crystal, symmetry, system, method, remark, calculated band gap E_g [eV], expt.
YInGe2O7, C2, -, DFT (r2SCAN), -, 3.65, -
Pb2SeTe, P-3m1, -, DFT (r2SCAN), -, 1.22, "PbSe0.5Te0.5 (alloy, Fm-3m): band gap 0.3 eV (300 K, optical gap)"
KBiTeSe, R3m, -, SCAN, -, 1.34, -
KSnH, Ama2, -2% equibiaxial strain in (001), revTPSS, -, 0.50, -
Mg3CdHg2Se2Te4, P1, -, GW (G0W0@HSE06), -, 1.96, -
SrCa3Zn2, P4/mmm, -, hybrid DFT (HSE06), -, 0.00, -
SrSbH, P2_1/m, -, ωB97X, -, 4.58, -
AlB2-type TaB2, P6/mmm, "ε = -3% along [11-20], all other strain components zero", DFT (r2SCAN), -, 0.00, "unstrained TaB2 (P6/mmm): band gap 0 eV (metallic, no gap)"
BiTlF6, R-3, -, DFT-PBEsol, -, 2.24, -
Sr2MnSnO6, I4/m, +1.2% equibiaxial strain in (001), DD-r2SCANH, -, 2.10, -
Sb2S2Se, R-3m, "-2.25% (0001) biaxial strain, out-of-plane dimension fixed", r2SCAN+D3(BJ), -, 0.59, "Sb2S2Se (alloy, Pnma): band gap 1.42 eV (film, optical transmission)"
Cu2ZnGeTe2S2, Fmm2, -, HISS, doubtful, 0.81, -
Hf2N2Te, Immm, -, hybrid DFT (HSE06), -, 1.49, -
Sn3P4, P-43m, -, hybrid DFT (HSE06), -, 1.53, -
CaHfAu2, P4/mmm, -, hybrid DFT (HSE06), -, 0.00, -
zinc blende BeSe, -, under +1.5% shear between [001] and [110], DFT-PBEsol, -, 2.41, "unstrained BeSe (adamantine, F-43m): band gap 4.3 eV (300 K)"
Ti4PtZn, P4/mmm, -, LAK, -, 0.00, -
SrAsPN4, Cc, in the CaAsPN4 lattice, hybrid DFT (HSE06), -, 4.74, -
costibite (CoSbS), -, -, TM, -, 0.00, "CoSbS (Pbca): band gap 0.69 eV (thermal gap from high-temperature resistivity, Arrhenius fit of resistivity)"
TiTaCuC, R3m, -, DFT-PBEsol, -, 0.00, -
Cd2SPo, I-42d, -, hybrid DFT (HSE06), -, 0.74, -
Rh2ZnAl, Fm-3m, "ε = +2% along [001], all other strain components zero", HISS, -, 0.00, -
TiO2(B), -, -, RS-DDH, -, 4.58, "band gap 3.0 eV (TiO2 (B), n-type)"
Sc3Rh2In3, P-62m, -, HSE12s, -, 0.00, -
YAuSi, P6_3mc, -, DFT (r2SCAN), -, 0.00, -
Li3SbS4, P-43m, -, DFT (r2SCAN), -, 1.63, -
MgZnS2, I4_1/amd, in the MgCdS2 lattice, hybrid DFT (HSE06), -, 1.83, -
PtZnF4, I-4, on the lattice of PdZnF4, DFT-PBEsol, -, 1.96, -
SnSiGe3, C2/m, -, HSEsol, -, 0.55, -
hexagonal Li3P, P6_3/mmc, -, GW (G0W0@PBEsol), -, 1.46, -
Mg2Cd4S3Se3, P3m1, under 1.5 GPa pressure, hybrid DFT (HSE06), -, 2.13, -
Au2CdSnTe4, I-42m, -, hybrid DFT (HSE06), -, 0.00, -